Computed values

HfTi2VO8 in Cmmm by PET-OMat-S (machine-learned potential) → min. optical phonon freq. at Γ (imag. as negative) -116.4 cm⁻¹
beta-cristobalite O2Si in No. 122, ε_biax = -0.5% in the (001) plane by DFT (PBE) (remark: without LO-TO splitting) → highest-frequency Γ mode without LO–TO splitting 1099 cm⁻¹ [experiment: unstrained O2Si (rutile (stishovite), P42/mnm): highest zone-centre phonon 967 cm⁻¹ (Raman scattering)]
FeO4Te in No. 65 by r2SCAN meta-GGA (remark: not the ground state) → net spin moment 0.72 μB/atom
Cd3MgTe4 in No. 1, ordered Cm structure with 42% unlike-atom pairs by PET-OMat-S (machine-learned potential) → atomic volume 35.9 Å³/atom
AlInN2 in No. 31, at a pressure of 4.5 GPa by DFT (PBE) → calculated min. direct gap 1.077 eV [experiment: Al0.5In0.5N (alloy, wurtzite, P63mc): optical gap 2.56 eV (film, sputtered on sapphire, degenerate n-type 10^20-10^21 cm-3, Burstein-Moss shifted)]
AlGaN2 in No. 123 by PBE0@PBE → calculated min. direct gap 4.166 eV
BCoRu in No. 69, at the lattice parameters of FeCoB by DFT-LDA → calculated VBM–CBM gap 0.00 eV
D022 NbAl3 in I4/mmm, +2.25% shear strain between [110] and [001] by PW91 → D(E) averaged from about 0.2 eV below to about 0.2 eV above EF 0.131 states/eV per atom
Ge4SeSnTe4 in No. 160, under biaxial strain of +2.4% in the (0001) plane, other dimensions fixed by rVV10 (remark: doubtful) → harmonic mean of the directional hole effective masses 0.325 m_0
ClInLiP in No. 160, at a pressure of 2 GPa by CHGNet 0.3.0+D3(BJ) (machine-learned potential) (remark: without LO-TO splitting) → highest-frequency Γ mode without LO–TO splitting 250 cm⁻¹
N2TiW in No. 166, at a pressure of 6 GPa by DFT-LDA → D(E) averaged from about 0.2 eV below to about 0.2 eV above EF 0.494 states/eV per atom, mean Fermi velocity ⟨vF⟩ 6.436 10⁵ m/s
MoNbS8Ti2 in No. 12, under biaxial strain of +1% in the (100) plane, other dimensions fixed by GFN1-xTB (tight binding) → D(E) averaged from about 0.4 eV below to about 0.4 eV above EF 0.947 states/eV per atom